Computed values

formula	symmetry	system	functional	remark	result	expt.
scheelite ZrGeO4	-	neutral missing O atom, 24-atom simulation cell	DFT-LDA	doubtful	calculated largest gap near EF 2.540 eV	-
GeSi7C8	P3m1	P substituting for Si (site 7 of 7), 14.3% P	GFN1-xTB (tight binding)	-	calculated largest gap near EF 2.128 eV; calculated highest occupied to lowest unoccupied eigenvalue gap 0.000 eV	-
Si9Ge3N16	P1	-	GFN1-xTB (tight binding)	-	calculated largest gap near EF 3.967 eV; calculated highest occupied to lowest unoccupied eigenvalue gap 3.967 eV	-
M'-YTaO4	P2/c	-	PBE0	-	calculated largest gap near EF 6.437 eV; calculated highest occupied to lowest unoccupied eigenvalue gap 6.437 eV	optical gap = 5.1 eV (at an unstated temperature, from absorption and luminescence, on a powder)
wolframite-type ScNbO4	-	neutral Sc interstitial, 24-atom simulation cell	DFT (PBEsol)	-	calculated largest gap near EF 2.373 eV; calculated highest occupied to lowest unoccupied eigenvalue gap 0.199 eV	undoped ScNbO4 (monoclinic wolframite-type, P2/c): band gap = 4.8 eV (powder, UV-vis diffuse reflectance)
cubic SrTiO3	-	Zr incorporated on the Ti sublattice, 1/7 substitution	DFT (PBEsol)	-	calculated largest gap near EF 1.970 eV; calculated highest occupied to lowest unoccupied eigenvalue gap 1.970 eV	undoped SrTiO3 (Pm-3m): band gap = 3.2 eV (powder, photoelectrochemical photocurrent spectrum)
HfSn3S8	R-3m	-	DFT (PBE)	-	calculated largest gap near EF 0.724 eV; calculated highest occupied to lowest unoccupied eigenvalue gap 0.724 eV	-
As2Te3	-	neutral missing Te atom (site 2 of 2) in a sheet, 30-atom simulation cell	HSE06@PBE	-	calculated largest gap near EF 1.696 eV; calculated highest occupied to lowest unoccupied eigenvalue gap 1.696 eV	-